DFT results

At the r2SCAN+U level, Bi2NiOsO8 (P-1) shows a mean Bader basin volume (Bi) of 18.0 Å³, a mean Bader basin volume (Ni) of 9.2 Å³, a mean Bader basin volume (Os) of 9.1 Å³ and a mean Bader basin volume (O) of 14.4 Å³.

At the r2SCAN+rVV10 level, BaCdP2Yb (Cmc2_1, No. 36) shows a resistivity times mean free path along worst axis of 841 ×10⁻¹⁶ Ω m².

According to r2SCAN meta-GGA, CaGe2HfO7 (C2, No. 5) has an electron mass (at 22° from c) of 0.42 m_e, an electron mass (at 5° from [101]) of 0.48 m_e and an electron mass (along b) of 0.52 m_e.

According to r2SCAN meta-GGA, CeS5U2 (Pna2_1, No. 33) has a magnetisation of 0.38 T.

According to r2SCAN+rVV10, Bi2In (I4/mmm, No. 139) has a resistivity times mean free path along worst axis of 36.1 ×10⁻¹⁶ Ω m².

At the r2SCAN+rVV10 level, potassium tetraselenoantimonate (R3c, No. 161) shows a volume of 31.4 Å³/atom. As measured, K3SbSe4 (R3c) has a volume of 31.74 Å³/atom (diffraction).

According to r2SCAN meta-GGA, HfLaZn17 (R3m, No. 160) has an interband ε2 (0.5 eV) of 65, an interband ε2 (0.75 eV) of 63, an interband ε2 (1 eV) of 46, an interband ε2 (1.25 eV) of 34, an interband ε2 (1.5 eV) of 36 and an interband ε2 (2 eV) of 32.

According to HSE06 hybrid DFT, Na6O(AsO4)Cl (F-43m) has a calculated least direct gap of 3.68 eV and a calculated band gap with spin-orbit coupling of 3.65 eV.

According to r2SCAN meta-GGA, Ag4Ba2Ga3In (P-4m2, No. 115) has a nearest neighbours (Ag–Ga) of 2.66 Å, a nearest neighbours (Ag–In) of 2.81 Å and a nearest neighbours (Ba–Ag) of 3.55 Å.

According to r2SCAN meta-GGA, F6GaGeTl (C2, No. 5) has an electrons per atom (filled shells, F 2p) of 5.6 and a band centre from the valence band top (filled shells, F 2p) of -3.36 eV.

According to r2SCAN meta-GGA, CdNaSe (P-1, No. 2) has a r2SCAN gap without the coupling of 1.50 eV.

According to r2SCAN meta-GGA, BaCuMgSe3 (Cmcm) has an absorption of a small sphere in water (400 to 700 nm) of 2.6 μm²/μm³ and an absorption of a small sphere in water (700 to 1350 nm) of 17 μm²/μm³.

At the r2SCAN meta-GGA level, Na2UW2O10 (P-1) shows a volume of 13.6 Å³/atom. Experiment gives Na2UW2O10 (P-1) a volume of 13.53 Å³/atom (diffraction).

At the r2SCAN meta-GGA level, Ti8AlSn2 (C2/m) shows an electrons per atom (filled shells, Sn 5p) of 3.2 and a band centre from the Fermi level (filled shells, Sn 5p) of -3.11 eV.

At the r2SCAN+rVV10 shifted to the HSE06 gap level, C17H12FN3OS2 (P-1, No. 2) shows a refractive index at 589 nm (at 43° from b) of 1.73, a refractive index at 589 nm (at 33° from a) of 2.03 and a refractive index at 589 nm (at 45° from c) of 2.07.

At the r2SCAN+U shifted to the HSE06 gap level, CrIn2MnO6 (P1, No. 1) shows a refractive index at long wavelengths of 2.16, an electronic permittivity of 4.69, a refractive index at 589 nm of 2.26, a birefringence at long wavelengths of 0.161, a birefringence at 589 nm of 0.217 and a Abbe number of 12.

According to r2SCAN meta-GGA, AgCa2 (I4/mcm, No. 140) has a nearest neighbours (Ca–Ag) of 3.22 Å.

At the r2SCAN meta-GGA level, beta′-Mg9Si5 shows a mean Bader basin volume (Mg) of 6.9 Å³ and a mean Bader basin volume (Si) of 41.9 Å³.

According to r2SCAN+U+rVV10, Cl6KNpV (P-31c, No. 163) has a volume of 29.2 Å³/atom.

According to r2SCAN+U shifted to the HSE06 gap, B2CeO6Sc (R-3, No. 148) has a refractive index at 589 nm (across c) of 1.78 and a refractive index at 589 nm (along c) of 1.73.

At the r2SCAN meta-GGA level, Rh2Sb2TaY (Pmn2_1, No. 31) shows an energy above hull of 0.0 meV/atom, a cohesive energy of 5.58 eV/atom, a density of 9.40 g/cm³ and a formation energy with spin-orbit coupling of -0.901 eV/atom.

According to r2SCAN shifted to the HSE06 gap, Y6CmO12 (R-3) has a calculated onset above band gap of 0.11 eV, an onset of direct absorption at 10 per μm of 2.56 eV, a direct absorption at 589 nm of 2.0 per μm and an efficiency of an ideal solar cell 0.5 μm thick by direct absorption of 22.0 %.

At the r2SCAN meta-GGA level, Co3RuZr4 (Pmmm, No. 47) shows a site moments (Ru) of 0.14 μB.

According to r2SCAN meta-GGA, SrPt(BO3)2 (R-3) has an energy above hull of 17 meV/atom, a cohesive energy of 5.91 eV/atom, a density of 5.77 g/cm³ and a formation energy with spin-orbit coupling of -2.228 eV/atom.